PBE run on Sr2InMnO5F [Pmmm] (remark: not the ground state) finished: largest local spin magnetic moment μ_spin = 2.389 μB
LDA+U run on CuSe₂O₅ (copper(II) diselenite) [C2/c] (remark: not the ground state) finished: largest local spin magnetic moment μ_spin = 0.000 μB [experiment: ordered moment 0.52 μB (for Cu, at 6 K, by neutron diffraction, on a single crystal)]
r2SCAN run on Na2NiC2O6 [R-3] finished: largest local spin magnetic moment μ_spin = 1.720 μB
r2SCAN run on Sr2CaCr2O7 [Cmcm] finished: largest local spin magnetic moment μ_spin = 1.990 μB
PBE run on wurtzite-stannite MnCu₂GeS₄, [001]–[100] shear strain: +1.5% finished: largest local spin magnetic moment μ_spin = 4.151 μB, strain-induced change in total energy = 0.312 meV/atom, shear stress τ = 0.346 GPa [experiment: unstrained MnCu2GeS4 (Pmn21): ordered moment 4.3 μB (for Mn, neutron diffraction)]
r2SCAN+rVV10 run on chromite (FeCr₂O₄), biaxially strained by +2% in the (001) plane finished: largest local spin magnetic moment μ_spin = 3.247 μB
HSEsol run on Fe3RhN [Pm-3m] finished: largest local spin magnetic moment μ_spin = 2.982 μB
PBE+U run on V₂TiNa₆F₁₈ [P3̄m1] finished: largest local spin magnetic moment μ_spin = 0.980 μB
PBE run on Mn3Sn [P63/mmc], -1% biaxial strain in the (0001) plane finished: largest local spin magnetic moment μ_spin = 1.797 μB [experiment: unstrained Mn3Sn (P63/mmc): ordered moment 3 μB (for Mn, by neutron diffraction)]
r2SCAN run on CsRb2Mn2F7 [I4/mmm] finished: largest local spin magnetic moment μ_spin = 4.600 μB
PBE run on GaCrBr₆, freestanding sheet finished: largest local spin magnetic moment μ_spin = 2.932 μB
PBE+U run on NaAgNi2O3 [P212121] finished: largest local spin magnetic moment μ_spin = 1.760 μB
r2SCAN run on InMo₄Se₈ [F4̄3m], +3% strain applied along the [110] axis (remark: doubtful: the cells may differ in a second way, such as a distortion that only some of them made, so their differences needn't come from the stated change) finished: largest local spin magnetic moment μ_spin = 0.264 μB
PBE+U run on ZnCoO₂ [Cm], biaxially strained by -2.25% in the (001) plane finished: largest local spin magnetic moment μ_spin = 2.516 μB
PBE+U run on BiTiLa₂O₆ [R3], at 4 gigapascals finished: largest local spin magnetic moment μ_spin = 0.401 μB
LAK run on Ga₄Eu [I4/mmm], biaxially strained by +4.5% in the (001) plane finished: largest local spin magnetic moment μ_spin = 6.443 μB
PBE run on Ru₂ZrBa₃O₉ [P3̄m1] (remark: doubtful) finished: largest local spin magnetic moment μ_spin = 1.069 μB
PBEsol run on LiNbO3-type manganese metastannate, at 2.5 gigapascals finished: largest local spin magnetic moment μ_spin = 4.401 μB
r2SCAN run on Mn4PdO5 [P2/m] finished: largest local spin magnetic moment μ_spin = 4.420 μB
r2SCAN run on Bi4MnGa7O18 [P2] finished: largest local spin magnetic moment μ_spin = 3.730 μB
PBE+U run on ordered K₀.₅Na₃.₅CoO₃ [C2/m] finished: largest local spin magnetic moment μ_spin = 2.560 μB
LDA+U run on H₄CoO₂BrCl [Cm], (001)-layered antiferromagnetic order (remark: doubtful) finished: largest local spin magnetic moment μ_spin = 2.627 μB
LDA run on rhombohedral divanadium trioxide finished: largest local spin magnetic moment μ_spin = 0.790 μB [experiment: ordered moment 1.2 μB (for V)]
LDA run on CrCl₃ (chromic chloride), freestanding sheet finished: largest local spin magnetic moment μ_spin = 2.675 μB
LDA run on MnPS3 [C2/m], -1.5% uniaxial strain along [100] finished: largest local spin magnetic moment μ_spin = 3.981 μB [experiment: unstrained MnPS3 (C2/m): ordered moment 4.43 μB (for Mn, by neutron diffraction)]
LDA run on monoclinic MnSb₂S₄ finished: largest local spin magnetic moment μ_spin = 4.144 μB
r2SCAN run on MnRu₂Ca₃O₉ [P1] finished: largest local spin magnetic moment μ_spin = 4.170 μB
PBEsol run on SnCo₃PtS₂ [R3̄m], uniaxially strained by +1.6% along [0001], zero transverse strain finished: largest local spin magnetic moment μ_spin = 0.806 μB, strain-induced change in total energy = 1.973 meV/atom, axial stress under uniaxial loading (tensile positive) = 3.106 GPa
PBEsol run on Mn₄CaO₈ [R3̄m] (remark: doubtful) finished: largest local spin magnetic moment μ_spin = 2.121 μB
PBEsol run on VHfO₄ [P4̄m2] finished: largest local spin magnetic moment μ_spin = 0.964 μB
B3LYP run on FeSO₄ (iron(II) sulphate) [Pnma] finished: largest local spin magnetic moment μ_spin = 3.679 μB [experiment: FeSO4 (CrVO4 type, Cmcm): ordered moment 4.1 μB (for Fe)]
r2SCAN run on VMnO₃ [P2₁/c] finished: largest local spin magnetic moment μ_spin = 4.470 μB